crystal & symmetry & expt. & functional & remark & volume per atom [Å³/atom] \\
\hline
Sc8CuAg3Al4 & Pm-3m & - & SevenNet-l3i5 (machine-learned potential) & - & 20.0 \\
monoclinic ordered Sc$_{0.5}$Al$_{0.5}$N & Cm, No. 8 & - & PET-OMAD-S (machine-learned potential) & doubtful: it relaxed to a cell whose proportions differ from the given one's by over 8% & 11.7 \\
monoclinic CoNi$_3$Ge$_2$Si$_2$ & Pm, No. 6 & - & GGA-PBE & - & 12.9 \\
tetragonal LaSi$_2$TaO$_8$ & I$\bar{4}$m2, No. 119 & - & GGA-PBEsol & - & 11.8 \\
monoclinic Ni$_2$Cu$_2$Al$_3$ & C2/m, No. 12 & - & GGA-PBE & - & 12.6 \\
tetragonal BaMoS$_4$ & I4$_1$/a, No. 88 & - & GGA-PBEsol & - & 27.3 \\
triclinic Si$_5$C$_7$ & P1, No. 1 & - & GGA-PBE & - & 9.3 \\
beta-Pt$_2$Si & - & Pt2Si (I4/mmm): volume 15.49 Å³/atom (diffraction) & PET-OMat-S (machine-learned potential) & - & 14.9 \\
monoclinic YLuGe$_2$O$_7$ & C2, No. 5 & - & GGA-PBEsol & - & 13.7 \\
monoclinic ScSiGeNbTe$_8$ & Cm, No. 8 & - & GGA-PBEsol & - & 27.3 \\
monoclinic ordered Sc$_{0.75}$Al$_{0.25}$N & C2/m, No. 12 & - & PET-OMat-S (machine-learned potential) & - & 10.8 \\
MgInAlO4 & R3m & - & GGA-PBEsol & - & 11.2 \\